tetragonal Al$_{5}$PBi$_{2}$Sb$_{2}$ (space group No. 119) by PBEsol -> volume per atom 28.3 A^3/atom
trigonal Sr$_{2}$IrPtO$_{6}$ (space group No. 164) by r2SCAN -> volume per atom 14.1 A^3/atom
orthorhombic Zn$_{4}$SSe$_{2}$Te (space group No. 25), at 2 GPa by Stillinger-Weber (force field) -> volume per atom 23.0 A^3/atom
trigonal Hf$_{2}$VS$_{2}$Se$_{4}$ (space group No. 164) by rVV10 -> volume per atom 23.2 A^3/atom
tetragonal Y$_{2}$TaNbPb$_{2}$ (space group No. 115) by r2SCAN -> volume per atom 24.5 A^3/atom
monoclinic Li$_{2}$HgSiSSe$_{3}$ (space group No. 8) by PET-MAD-S 1.6 (machine-learned potential) -> volume per atom 23.2 A^3/atom
orthorhombic FeSi$_{2}$ (space group No. 64), at 6 GPa by HSE06 -> volume per atom 11.7 A^3/atom; vs lab value: FeSi2 (Cmce) at ambient pressure: volume 12.54 Å³/atom (diffraction)
triclinic C$_{4}$N$_{5}$S$_{3}$ (space group No. 2), at 1 GPa by r2SCAN+D3(BJ)-ATM -> volume per atom 12.9 A^3/atom; vs lab value: C4N5S3 (P-1) at ambient pressure: volume 13.91 Å³/atom (293 K, diffraction)
monoclinic Hf$_{2}$TaTe$_{6}$ (space group No. 12) by rVV10 -> volume per atom 30.8 A^3/atom
B1 ZnO, -0.5% uniaxial strain along [111] by HSE06 -> volume per atom 9.7 A^3/atom; vs lab value: unstrained ZnO (P63mc): volume 11.90 Å³/atom (298 K, diffraction)
trigonal Hf$_{2}$NbS$_{3}$Te$_{3}$ (space group No. 156), -1% biaxial strain in the (0001) plane by rev-vdW-DF2 -> volume per atom 24.1 A^3/atom
orthorhombic AuSbS$_{2}$ (space group No. 62) by MACE-MPA-0+D3(BJ) (machine-learned potential) -> volume per atom 23.0 A^3/atom
orthorhombic InS (space group No. 58) by PBEsol (remark: doubtful: it relaxed to a cell whose proportions differ from the given one's by over 8%) -> volume per atom 22.9 A^3/atom; vs lab value: volume 23.29 Å³/atom (diffraction)
Pt2Co3In3 (space group P-62m) by PBEsol -> volume per atom 16.1 A^3/atom
tetragonal WPt$_{4}$Ag$_{3}$ (space group No. 139) by EAM (force field) -> volume per atom 15.8 A^3/atom
Ti4B2SnPb (space group P2/m) by MS0 -> volume per atom 16.3 A^3/atom
CrIr3 (space group Pm-3m), +0.75% uniaxial strain along [111] by PET-OMat-S (machine-learned potential) -> volume per atom 14.0 A^3/atom
orthorhombic Ti$_{4}$BC (space group No. 74), at 4 GPa by PBEsol -> volume per atom 13.2 A^3/atom
YMn₃Al₉ intermetallic (space group C2/m) by SevenNet-0 (machine-learned potential) -> volume per atom 15.5 A^3/atom
marcasite-type RhN$_{2}$, +0.8% uniaxial strain along [010] by r2SCAN -> volume per atom 9.2 A^3/atom
hexagonal UAgSi (space group No. 194) by r2SCAN (remark: doubtful) -> volume per atom 19.1 A^3/atom
trigonal Zr$_{3}$Pt$_{2}$NiGe$_{3}$ (space group No. 156) by PET-OMAD-S (machine-learned potential) -> volume per atom 18.4 A^3/atom
monoclinic ordered Ba$_{0.5}$Sr$_{0.5}$Sn$_{2}$ (space group No. 10) by MACE-MPA-0 (machine-learned potential) (remark: doubtful: it relaxed to a cell whose proportions differ from the given one's by over 8%) -> volume per atom 33.7 A^3/atom
tetragonal WGa$_{8}$ (space group No. 139) by PBEsol -> volume per atom 16.3 A^3/atom
RbNa2AgO2 (space group I4/mmm) by r2SCAN -> volume per atom 18.0 A^3/atom
monoclinic Hf$_{2}$VWC$_{4}$ (space group No. 12) by SevenNet-0 (machine-learned potential) -> volume per atom 11.1 A^3/atom
trigonal Pb$_{2}$CdBeSe$_{4}$ (space group No. 156) by r2SCAN+rVV10 -> volume per atom 29.1 A^3/atom
NbAu2 (space group P6/mmm), -4.5% biaxial strain in the (11-20) plane by r2SCAN -> volume per atom 16.3 A^3/atom; vs lab value: unstrained NbAu2 (P6/mmm): volume 16.89 Å³/atom (diffraction)
rhombohedral NbAl$_{5}$ (space group No. 155) by HSEsol -> volume per atom 15.9 A^3/atom
tetragonal Ru$_{2}$CoPt$_{4}$Ti (space group No. 123) by HISS (remark: not the ground state; doubtful) -> volume per atom 14.5 A^3/atom
tetragonal FeIr$_{6}$Cu (space group No. 123), -1.2% uniaxial strain along [110] by PET-OMat-S (machine-learned potential) -> volume per atom 13.8 A^3/atom
ScTaN2O (space group P4mm) by WC -> volume per atom 13.8 A^3/atom